CaNSe3 (R-3) / vdW-DF-cx / computed E_g 0.00 eV
Li2Mn3TaO8 (C2/m) / vdW-DF / largest single-site spin moment (m_max) 3.558 μB
AlB3N2P2, two-dimensional crystal / GGA-PBEsol / valence band maximum below the vacuum level 5.30 eV
zirconium(IV) silicate (F-43m), -1% biaxial strain parallel to (110) / rigid-ion Morse (force field) (remark: without LO-TO splitting) / highest phonon wavenumber at q = 0 (without LO–TO splitting) 1086 cm⁻¹; vs observed: unstrained ZrSiO4 (zircon, tetragonal, I41/amd): highest zone-centre phonon = 1008 cm⁻¹ (Raman spectroscopy)
Mg7Se2Te5 (R3m) / GGA-PBE / electron effective mass 0.21 m0
Mg6AuAg (P4/mmm), P4/mmm order with 67% unlike pairs / PBE+D4 / electronic density of states near the Fermi level (within about 0.4 eV) 0.303 states/eV per atom
VNbO4 (Cmmm) / PET-OMat-S (machine-learned potential) / volume per atom 11.6 Å³ per atom
HfSiC2 (R3m) / PET-OMAD-S (machine-learned potential) / Voigt–Reuss–Hill shear modulus 54.04 GPa / Hill-averaged Young's modulus 146.2 GPa / elastic modulus C11 285.0 GPa / elastic modulus C12 94.31 GPa / elastic modulus C13 100.5 GPa / elastic modulus C33 334.7 GPa
CdMnSe2 (P3m1) / HSE / computed E_g 1.50 eV
BeSnCTe (I212121) / r²SCAN / a-axis lattice constant 5.162 Å / unit-cell edge length b 5.219 Å / c lattice constant 11.54 Å / density ρ 5.712 g/cm³ / mean nearest-neighbor separation 2.160 Å / minimum first-shell distance around Te 2.670 Å
bcc elemental iron, +3% biaxial strain parallel to (111) / GGA-PBEsol / electronic density of states near the Fermi level (within about 0.2 eV) 0.930 states/eV per atom / mean magnitude of the group velocity on the Fermi surface 4.038 10⁵ m/s / spin polarisation near the Fermi level 42.41 % / largest single-site spin moment (m_max) 2.187 μB / average in-plane stress (σ_xx + σ_yy)/2 (tensile > 0) 11.08 GPa; vs observed: unstrained Fe (Im-3m): ordered moment = 2.2 μB (for Fe, neutron scattering)
BeNi (Pm-3m) / GGA-PBE / volume per atom 8.9 Å³ per atom
AuAlTe2 (P-3m1) / LDA / electronic density of states near the Fermi level (within about 0.2 eV) 0.351 states/eV per atom / mean magnitude of the group velocity on the Fermi surface 7.056 10⁵ m/s
ZnSn3O4 (P4mm) / HSE06@PBE / computed smallest direct gap 2.301 eV
germanium(II) selenide, two-dimensional crystal / LDA / electron affinity χ 3.62 eV
wurtzite zinc monosulfide / revPBE / volume per atom 21.2 Å³ per atom; vs observed: volume = 19.81 Å³/atom (diffraction)
CaLa2ZrO6 (P21/c) / HSE06@PBE / computed E_g 5.20 eV
Pb2BiTaO6 (Pmm2) / rVV10 (remark: doubtful) / reciprocal of the direction-averaged inverse hole effective mass 1.383 m0
TlSbO2 (P4mm), -2.25% biaxial strain parallel to (001) / PBE+D3(BJ) / static ε_r 16.2
RuRhCo2 (P3m1) / PET-OMat-S (machine-learned potential) / frequency of the lowest Γ-point optical mode (negative values denote imaginary frequencies) 118.5 cm⁻¹
hafnium(IV) selenide, two-dimensional crystal / GGA-PBE / average two-dimensional elastic modulus E_2D 66.40 N/m
CaHfPd4P4 (C2/m), uniaxial strain ε = +2% along [010] / GGA-PBE / electronic density of states near the Fermi level (within about 0.2 eV) 0.329 states/eV per atom / ΔE vs. the undeformed cell 2.527 meV/atom / tension-positive uniaxial stress 2.372 GPa
ZnHg4S5 (I-4m2) / GGA-PBEsol (remark: without LO-TO splitting) / highest phonon wavenumber at q = 0 (without LO–TO splitting) 281 cm⁻¹
NbReGe2Si2 (Cm) / MACE-MPA-0 (machine-learned potential) / volume per atom 14.5 Å³ per atom
silicon(IV) oxide (P1), -1.2% biaxial strain parallel to (001) / PBE0@PBE / computed E_g 8.34 eV; vs observed: unstrained SiO2 (phase not stated): band gap = 9.0 eV (300 K)
L12 Pd3Sn (Pm-3m) / GGA-PBE / volume per atom 16.5 Å³ per atom; vs observed: volume = 15.71 Å³/atom (diffraction)
NiAs-type platinum monobismuthide / GGA-PBE / electronic density of states near the Fermi level (within about 0.2 eV) 0.481 states/eV per atom / mean magnitude of the group velocity on the Fermi surface 8.660 10⁵ m/s
Mg3Zn2O5 (R-3m), pressure: 8 GPa / GGA-PBE / reciprocal of the direction-averaged inverse hole effective mass 1.180 m0
wurtzite ZnO (P63mc), -1.5% biaxial strain in the (0001) plane / PET-MAD-S 1.6 (machine-learned potential) / frequency of the lowest Γ-point optical mode (negative values denote imaginary frequencies) 87.40 cm⁻¹
GaAl4Sb5 (Imm2) / GGA-PBEsol / reciprocal of the direction-averaged inverse hole effective mass 0.144 m0
barium zinc fluoride (Cmc21), uniaxial strain ε = -0.5% along [100] / HSE06@PBE / computed smallest direct gap 7.177 eV
B-Nb2O5 (C2/c), -1% uniaxial strain along [010] / GGA-PBE / longest Nb bond length in the first coordination shell 2.245 Å / avg. transverse strain ε_T 0.258 %